{"formula": "Mo₂RuNi", "sg": "P4/mmm", "xc": "r²SCAN", "atomic volume [Å3/atom]": 13.8}
{"formula": "Nb₂MoAu", "sg": "Fm3̄m", "xc": "r²SCAN+SOC", "atomic volume [Å3/atom]": 17.3}
{"formula": "TaWCu₂", "sg": "Pm", "xc": "OFR2", "atomic volume [Å3/atom]": 14.1}
{"formula": "ordered Hf₀.₇₅Zr₀.₂₅O₂", "sg": "P4̄m2", "case": "(100) in-plane biaxial strain of -0.75%", "xc": "DFT-LDA", "atomic volume [Å3/atom]": 10.5}
{"formula": "V₃Cr₄W₅", "sg": "Imm2", "xc": "r²SCAN", "atomic volume [Å3/atom]": 13.8}
{"formula": "beta-copper mercury iodide", "sg": "I4̄2m", "xc": "r²SCAN", "atomic volume [Å3/atom]": 33.4, "experimental value": "volume = 32.45 Å³/atom (diffraction)"}
{"formula": "Ir₇Ru", "sg": "P6̄m2", "xc": "PET-OMAD-S (machine-learned potential)", "atomic volume [Å3/atom]": 13.9}
{"formula": "ScGeTe", "sg": "P4/nmm", "xc": "GGA-PBEsol", "atomic volume [Å3/atom]": 21.3}
{"formula": "chalcopyrite zinc germanium arsenide", "xc": "DFT-LDA", "atomic volume [Å3/atom]": 21.7, "experimental value": "volume = 22.40 Å³/atom (diffraction)"}
{"formula": "ordered In₀.₂₅Ga₀.₇₅As₀.₅Sb₀.₅", "sg": "Amm2", "case": "under an applied pressure of 8 GPa", "xc": "r²SCAN+D4", "atomic volume [Å3/atom]": 24.2}
{"formula": "KTlPb2Cl6", "sg": "R3", "case": "+3% biaxial strain in the (10-10) plane", "xc": "GGA-PBEsol", "atomic volume [Å3/atom]": 33.3}
{"formula": "VIr₂Zn", "sg": "P4/mmm", "xc": "OFR2", "atomic volume [Å3/atom]": 13.6}
{"formula": "CoNi₂CuAl₄", "sg": "Pmmm", "xc": "r²SCAN", "atomic volume [Å3/atom]": 11.9}
{"formula": "CuBiTe", "sg": "Pmn2₁", "xc": "BEEF-vdW", "atomic volume [Å3/atom]": 26.9}
{"formula": "1T-titanium ditelluride", "sg": "P3̄m1", "xc": "HSE06+D3(BJ)", "atomic volume [Å3/atom]": 24.4, "experimental value": "volume = 26.76 Å³/atom (diffraction)"}
{"formula": "VMn₂Si", "sg": "Fm3̄m", "case": "under an applied pressure of 7.5 GPa", "xc": "HSE", "atomic volume [Å3/atom]": 10.6}